Simulation summary

Y3Co2Ni [P4/mmm] by HISS => net moment 0.2 μB per atom
Mg₂NiO₃ [Immm], -1.5% uniaxial strain along [100], other dimensions held by PBEsol => net moment 0.0 μB per atom
ilmenite-type NaMnCl₃ by HISS => net moment 1.0 μB per atom
LaNiO2 [P4/mmm], -2.4% biaxial strain in the (001) plane by LDA => net moment 0.0 μB per atom
MnCo4 [I4/m] by HISS (remark: doubtful: it relaxed to a cell whose proportions differ from the given one's by over 8%) => net moment 2.4 μB per atom
O [P42/mnm] by HSE06+D3 => net moment 1.0 μB per atom
HfCrC [P3m1] by PBEsol+SOC => net moment 0.3 μB per atom
Heusler Co2MnGa [Fm-3m], +1.5% uniaxial strain along [111] by LDA => net moment 1.0 μB per atom [measured: unstrained Co2MnGa (L21 full Heusler (Cu2MnAl type), Fm-3m): saturation moment per atom 1.012 μB (magnetometry)]
AgCuF₆ [R-3] by LDA => net moment 0.0 μB per atom
L10 NiPd by r²SCAN => net moment 0.6 μB per atom
FePtNi10 [C2/m], -1.6% uniaxial strain along [010] by HISS => net moment 1.0 μB per atom
D019 Fe₃Ga [P6₃/mmc] by optB86b-vdW => net moment 1.6 μB per atom